DFT results

ordered Al₀.₅Ga₀.₅Te (space group #8); SevenNet-l3i5+D3(BJ) (machine-learned potential); ΔEf: -0.32 eV/atom
Hg3 Mg2 S6 Zn1 (space group #156), in the Cd₂Hg₃ZnS₆ lattice; DFT-PBEsol; B0: 52 GPa
HfGeO₄ (hafnium germanate) (space group #14); HSEsol; calculated VBM–CBM gap: 4.35 eV
Cr1 Rh4 (space group #87), biaxially strained by -2% in the (001) plane; DFT-PBEsol; total magnetic moment per atom: 0.24 μB/atom
alpha-Ga2O3 (space group R-3c); DFT-PBEsol; total (electronic + ionic) dielectric constant: 15.0 [measured: Ga2O3 (alpha, corundum, R-3c): static permittivity = 18.01 (film, along c, 300 K, infrared ellipsometry with LST relation)]
rocksalt cadmium monosulfide (space group #225); r2SCANh; calculated VBM–CBM gap: 1.31 eV [measured: CdS (P63mc): band gap = 2.42 eV (bulk)]
PtCoO2 (space group R-3m); r2SCAN+rVV10+SOC; calculated VBM–CBM gap: 0.00 eV [measured: band gap = 0 eV (delafossite 3R, metallic, no gap)]
Ge2SeTe (space group Cm), -1.5% biaxial strain in the (001) plane; QSGW; calculated VBM–CBM gap: 0.61 eV
Ag10 Au2 Bi1 In3 (space group #47); DFT-HSE06 (remark: doubtful: it includes the strain energy of another functional's geometry); ΔEf: -0.06 eV/atom
ordered Ga₀.₂₅Al₀.₇₅P₀.₇₅As₀.₂₅ (space group #160); TPSS; hole conductivity effective mass (directional harmonic mean): 0.299 mₑ
Pb4 Se1 Te4 Zn1 (space group #8); DFT-r2SCAN; softest optical mode frequency at q = 0 (negative if unstable): 25.21 cm⁻¹
21R-SiC (space group R3m); MEAM (force field); volume: 10.4 A^3/atom [measured: SiC (P3m1): volume = 10.33 Å³/atom (diffraction)]
O8 S2 Sn1 (space group #12), at 3 GPa; r2SCAN+rVV10; electron band mass: 0.67 mₑ
Zn2SSe (space group Cm), +1% uniaxial strain along [100]; DFT (LDA); calculated Eg (direct): 1.627 eV
ordered Cd₀.₅Hg₀.₅S₀.₅Se₀.₅ (space group #119); DFT-r2SCAN (remark: doubtful: the gap is so narrow that the bands may be inverted); electron band mass: 0.03 mₑ
ordered CdS₀.₇₅Te₀.₂₅ (space group #65); DFT-PBEsol; ΔEf: -0.41 eV/atom